Simulation summary

* Zn2Ga2O5 (space group R3m): HSE06 calculated smallest direct gap 3.007 eV
* LuAcNa2Se4 (space group P2/m, No. 10): SevenNet-0 (machine-learned potential) volume 28 Å³/atom
* BiOsBa2O6 (space group R-3, No. 148), +1.5% uniaxial strain along [1-100], other dimensions held: LDA (remark: not the ground state) net magnetic moment 0.3 μB/atom
* HfK2Cl2I4 (space group C2/m, No. 12), -2.4% uniaxial strain along [001]: RS-DDH calculated band gap 4.0 eV
* B2NP (space group P-4m2, No. 115), +0.8% biaxial strain in the (001) plane: PBEsol strain normal to the (001) plane -0.377 %
* Al4N3P (space group P-43m, No. 215), at 16 GPa: LDA volume 11 Å³/atom
* GaInB3Sb5 (space group Cm, No. 8): LDA (remark: doubtful: it includes the strain energy of another functional's geometry) formation energy 0.3 eV/atom
* SrLaAg2Ga2 (space group P-3m1), +1.2% uniaxial strain along [11-20]: HSE06 lowest optical phonon at the zone centre (negative if imaginary) 72.57 cm⁻¹
* 1T-PtS2 (space group P-3m1, No. 164), +1.5% shear strain between [1-100] and [0001]: SevenNet-l3i5+D3(BJ) (machine-learned potential) energy relative to the unstrained cell 0.358 meV/atom, shear stress 0.424 GPa
* Ag5Zr (space group P4/mmm, No. 123): r²SCAN phonon-limited resistivity at 300 K 20 μΩ cm
* CuAu2AsS4 (space group I-42m): optB88-vdW (remark: doubtful: it includes the strain energy of another functional's geometry) formation energy -0.1 eV/atom
* orthorhombic OsB2, +1% biaxial strain in the (001) plane: HSEsol calculated band gap 0.0 eV; vs expt.: unstrained OsB2 (Pmmn): band gap = 0 eV (a metal, no gap)
* V3Zn (space group Cmmm): PBEsol volume 13 Å³/atom
* GaInSSe (space group Cm, No. 8): MACE-MPA-0+D3(BJ) (machine-learned potential) (remark: without LO-TO splitting) highest zone-center phonon frequency 270 cm-1
* CaZn3O4 (space group R-3m): mBJ (remark: doubtful) hole mass (harmonic mean over directions) 1.131 m_e
* MgAs2 (space group I4_122, No. 98): PBEsol bulk modulus 41 GPa